Simulation summary

We ran MACE-MPA-0+D3(BJ) (machine-learned potential) on beta-CuCl and found that its lowest optical phonon frequency at Γ (imaginary shown as negative) is 28.97 1/cm. When HfZrV2Si4 (Pmmm) is calculated with GGA-PBEsol, the theoretical density is 6.728 g/cm^3, the average distance from each atom to its closest neighbor is 2.538 Å, the unit-cell edge length a is 3.629 Å, the unit-cell parameter b is 4.427 Å, the unit cell dimension c is 7.436 Å and the average distance from the V site to its 12 nearest neighbors is 2.707 Å. We ran Vashishta (force field) on SiO2 (C2/c, No. 15) (biaxially strained by -2.25% in the (001) plane) and found that its energy relative to the unstrained structure is 3.145 meV/atom and its mean in-plane normal stress in the tension-positive convention is -1.615 GPa. We ran GGA-PBE on Ti4CrBi2 (I4/mcm, No. 140) and found that its unit-cell edge length a is 10.56 Å and its unit cell dimension c is 5.099 Å. In the lab, it shows a = 10.516 Å (X-ray diffraction). When calcite-type GaBO3 (R-3c, No. 167) (biaxially strained by -2.4% in the (0001) plane) is calculated with GGA-PBEsol, the energy relative to the unstrained structure is 16.81 meV/atom and the mean in-plane normal stress in the tension-positive convention is -12.91 GPa. When Mo3ReS8 (Imm2) is calculated with r²SCAN+rVV10, the calculated E_g is 0.00 eV. We ran r²SCAN on ordered LaTa0.5Nb0.5O4 (C2, No. 5) and found that its theoretical density is 6.791 g/cm^3, its average distance from each atom to its closest neighbor is 1.981 Å, its unit-cell edge length a is 7.292 Å, its unit-cell parameter b is 11.49 Å, its unit cell dimension c is 5.179 Å and its lattice parameter β (conventional cell) is 130.0 deg. When YScAlN3 (P3m1) is calculated with r²SCAN+D3(BJ), the C13 is 96.93 GPa, the C33 is 457.2 GPa, the C44 is 132.3 GPa, the Poisson's ratio from the Hill-averaged bulk and shear moduli is 0.248, the polycrystalline longitudinal sound velocity is 8.724 km/s and the aggregate shear-wave velocity V_S is 5.049 km/s. We ran GLLB-SC on a nanosheet of ZnBi2Te4 (biaxially strained in plane by +2.4%) (remark: doubtful) and found that its CBM effective mass is 0.27 m_e. When ZrTi3NbN5 (I4mm, No. 107) is calculated with r²SCAN, the average DOS within approximately ±0.2 eV of the Fermi level is 0.372 states/eV per atom. We ran GGA-PBEsol on Cu6InAuS4 (R-3, No. 148) (biaxially strained by -1.5% in the (10-10) plane, cell otherwise fixed) and found that its energy relative to the unstrained structure is 2.716 meV/atom and its mean in-plane normal stress in the tension-positive convention is -1.595 GPa. We ran r²SCAN on α-CsSnI3 (Pm-3m, No. 221) (uniaxial strain ε = +1.2% along [111]) and found that its calculated E_g is 0.51 eV. We ran GGA-PBE on layered perovskite Sr2MoO4 (I4/mmm, No. 139) (in the unit cell of Sr2SnO4) and found that its average DOS within approximately ±0.2 eV of the Fermi level is 0.321 states/eV per atom, its near-E_F spin polarization is 68.25 % and its maximum spin magnetic moment on a single atom is 1.345 μ_B. We ran GGA-PBEsol on Sc5In2N7 (I4/mmm, No. 139) (at a pressure of 6 GPa) and found that its unit-cell edge length a is 3.166 Å, its unit cell dimension c is 31.57 Å, its theoretical density is 5.798 g/cm^3, its average distance from each atom to its closest neighbor is 2.212 Å, its shortest In–neighbor distance in the first coordination shell is 2.239 Å and its maximum first-shell In–neighbour separation r_max is 2.319 Å. When TaPtSi2 (Pmn2_1, No. 31) is calculated with GGA-PBE, the average DOS within approximately ±0.2 eV of the Fermi level is 0.524 states/eV per atom. When SnCuO2 (P4mm) is calculated with PBE+D3(BJ), the cell volume per atom is 15.3 Å³ per atom. When AlTaO4 (Cmc2_1, No. 36) is calculated with GGA-PBEsol, the cell volume per atom is 11.9 Å³ per atom. Measurements on AlTaO4 (C2/m) find a volume of 11.73 Å³/atom (diffraction). We ran GGA-PBE on LiICl2 (R-3m, No. 166) and found that its formation energy per atom is -0.89 eV/atom. When ordered Ge1.5Sn1.5N4 (P-6, No. 174) is calculated with PET-OMAD-S (machine-learned potential), the cell volume per atom is 14.1 Å³ per atom. We ran r²SCAN on AuSb2 (Fm-3m, No. 225) (remark: without LO-TO splitting) and found that its top zone-centre optical mode is 95 1/cm. We ran WC on InGa5P3As3 (P3m1, No. 156) (at a pressure of 4.5 GPa) and found that its CBM effective mass is 0.06 m_e. We ran GGA-PBEsol on Nb5Pt3Si8 (Pm) and found that its average DOS within approximately ±0.4 eV of the Fermi level is 0.447 states/eV per atom. When ordered AlSe0.5S0.5 (P-6m2, No. 187) is calculated with HSE06@PBE, the calculated E_g is 1.94 eV. When IrMn (P4/mmm, No. 123) is calculated with SevenNet-0 (machine-learned potential) (remark: not the ground state), the K_0 is 214 GPa.